DFT results

* BaGa₄ (I4/mmm): r2SCAN meta-GGA cell volume per atom 22.4 Å³/atom; vs lab value: volume = 22.48 Å³/atom (diffraction)
* Fe₅Li₃S₈ (P1): r2SCAN meta-GGA ρ 2.95 g/cm^3, cohesive energy of the solid 4.06 eV/atom
* B₂Ir₃Yb (P6/mmm): r2SCAN meta-GGA ρ 16.13 g/cm^3, energy relative to the most stable decomposition products -15 meV per atom, cohesive energy of the solid 6.66 eV/atom, electronic density of states at the Fermi level N(E_F) 0.76 per eV per atom
* H₅KTi (P4/n): GGA-PBE ρ 2.30 g/cm^3, energy relative to the most stable decomposition products 67 meV per atom, cohesive energy of the solid 2.70 eV/atom